DFT results

Compound & Space group & System & experimental value & Method & Remark & Result \\
\hline
In3PAsSb & P3m1 & - & - & GGA-PBEsol & - & average volume per atom 29 Å³/atom \\
VNb$_{2}$TaO$_{10}$ & Amm2, no. 38 & - & - & GGA-PBE & doubtful & CBM effective mass 1.05 mₑ \\
AlIn$_{2}$PAs$_{2}$ & Cm, no. 8 & +0.8% uniaxial strain parallel to [010] & - & vdW-DF & - & CBM effective mass 0.08 mₑ \\
As2Te3 & - & sheet & - & RPBE+D3 & - & IP 4.7 eV \\
WMo & Cmme & +3% biaxial strain in the (100) plane & - & GGA-PBEsol & doubtful & strain energy 44.84 meV per atom \\
SnSrHf2O6 & P4/mmm & - & - & MACE-MPA-0 (machine-learned potential) & - & K$_{0}$ 167 GPa \\
InF$_{3}$ & P-3m1, no. 164 & - & InF3 (R-3c): volume = 15.19 Å³/atom (diffraction) & RPBE & - & average volume per atom 14 Å³/atom \\
Bi2Pb2O7 & Fd-3m & - & - & MACE-MPA-0 (machine-learned potential) & - & ΔH$_{f}$ -1.1 eV per atom \\
Cu$_{6}$Au$_{4}$Cr$_{3}$ & P6$_{3}$/mmc, no. 194 & - & - & GGA-PBE & - & lattice parameter a 4.902 Å; unit-cell edge length c 17.92 Å \\
NiCo$_{2}$Si$_{6}$ & Cmmm, no. 65 & - & - & GGA-PBE & - & DOS near E$_{F}$ (about ±0.4 eV) 0.268 states/eV per atom; energy per atom referenced to the I4/mmm atomic arrangement -2.951 meV per atom \\
B$_{6}$N$_{5}$P & P-6m2, no. 187 & - & - & DFT-LDA & - & directionally averaged hole effective mass (harmonic mean) 0.117 mₑ \\
WNbS$_{2}$Se$_{2}$ & P3m1, no. 156 & - & - & DFT-LDA & - & ΔH$_{f}$ -0.9 eV per atom \\